First-principles data

compound & space group & case & functional & remark & highest zone-center phonon frequency [cm⁻¹] & lab value \\
\hline
ZrS & P63/mmc & - & LDA & without LO-TO splitting & 350 & - \\
YSc$_{2}$N$_{3}$ & Immm & at 4 GPa & GGA-PBE & without LO-TO splitting & 548 & - \\
CZTSe (Cu$_{2}$ZnSnSe$_{4}$) & I$\bar{4}$2m & at 8 GPa & WC & without LO-TO splitting & 279 & Cu2ZnSnSe4 (I-4) at ambient pressure: highest zone-centre phonon = 236 cm⁻¹ (powder, Raman) \\
platinum monogermanide (PtGe) & F$\bar{4}$3m & - & PET-OMAD-S (machine-learned potential) & without LO-TO splitting & 236 & - \\
anatase-type tin dioxide & - & - & GGA-PBEsol & without LO-TO splitting & 724 & SnO2 (rutile, P42/mnm): highest zone-centre phonon = 782 cm⁻¹ (single crystal, B2g, Raman active) \\
rhombohedral perovskite potassium niobate & - & +1.6% equibiaxial strain in (0001) & PET-OMAD-S (machine-learned potential) & without LO-TO splitting & 547 & unstrained KNbO3 (R3m): highest zone-centre phonon = 600 cm⁻¹ (A1(TO) frequency) \\
CsRbGa$_{2}$BrCl$_{5}$ & Imm2 & - & PET-OMat-S+D3(BJ) (machine-learned potential) & without LO-TO splitting & 246 & - \\
CsCl-type SiRu & - & +1.6% equibiaxial strain in (001) & GGA-PBEsol & without LO-TO splitting & 221 & - \\
BiCuSeO & P4/nmm & at 7.5 GPa & PET-OMat-S (machine-learned potential) & without LO-TO splitting & 448 & - \\
KLaZrTiO$_{6}$ & P2/m & - & r²SCAN & without LO-TO splitting & 804 & - \\
alpha-scandium & - & under biaxial strain of +2.25% in the (10$\bar{1}$0) plane, other dimensions fixed & GGA-PBEsol & without LO-TO splitting & 214 & unstrained Sc (P63/mmc): highest zone-centre phonon = 230.5 cm⁻¹ (inelastic neutron scattering) \\
tetragonal perovskite BTO & - & at 2 GPa & PET-OMAD-S (machine-learned potential) & without LO-TO splitting & 505 & BaTiO3 (P4mm) at ambient pressure: highest zone-centre phonon = 515 cm⁻¹ (single crystal, Raman) \\
gamma-gallium selenide & R3m & +2% equibiaxial strain in (0001) & SevenNet-0+D3(BJ) (machine-learned potential) & without LO-TO splitting & 275 & unstrained GaSe (γ, R3m): highest zone-centre phonon = 307.4 cm⁻¹ (single crystal, 298 K, A1 mode, Raman scattering) \\
ω-titanium & - & at 2 GPa & GGA-PBEsol & without LO-TO splitting & 227 & - \\
calcium zirconate (CaZrO$_{3}$) & P4mm & cell parameters taken from PbZrO$_{3}$ & SevenNet-0 (machine-learned potential) & without LO-TO splitting & 567 & - \\
TiTaRu$_{2}$ & Fm$\bar{3}$m & - & SevenNet-0 (machine-learned potential) & without LO-TO splitting & 165 & - \\
Tl$_{2}$Cd$_{2}$CuO$_{6}$ & I4/mmm & - & SevenNet-l3i5 (machine-learned potential) & without LO-TO splitting & 806 & - \\
platinum(II) sulfide (PtS) & P4$_{2}$/mmc & - & r²SCAN & without LO-TO splitting & 475 & - \\
ordered Hf$_{0.5}$Ti$_{0.5}$N & P4/mmm & under uniaxial strain of -1.6% in the [110] direction & GGA-PBEsol & without LO-TO splitting & 628 & - \\
Y$_{2}$GaAlO$_{6}$ & R3 & - & SevenNet-0+D3(BJ) (machine-learned potential) & without LO-TO splitting & 712 & - \\
Co$_{2}$PdSi$_{6}$ & Immm & - & MACE-MPA-0 (machine-learned potential) & without LO-TO splitting & 361 & - \\
trigonal tellurium & P3$_{1}$21 & +1% equibiaxial strain in (0001) & PET-OMat-S (machine-learned potential) & without LO-TO splitting & 128 & unstrained Te (P3221): highest zone-centre phonon = 141 cm⁻¹ (Raman at room temperature) \\
Sr$_{2}$ScNbO$_{6}$ & C2/c & - & GGA-PBEsol & without LO-TO splitting & 808 & - \\
cubic SrHfO3 & Pm-3m & - & CHGNet 0.3.0 (machine-learned potential) & without LO-TO splitting & 551 & - \\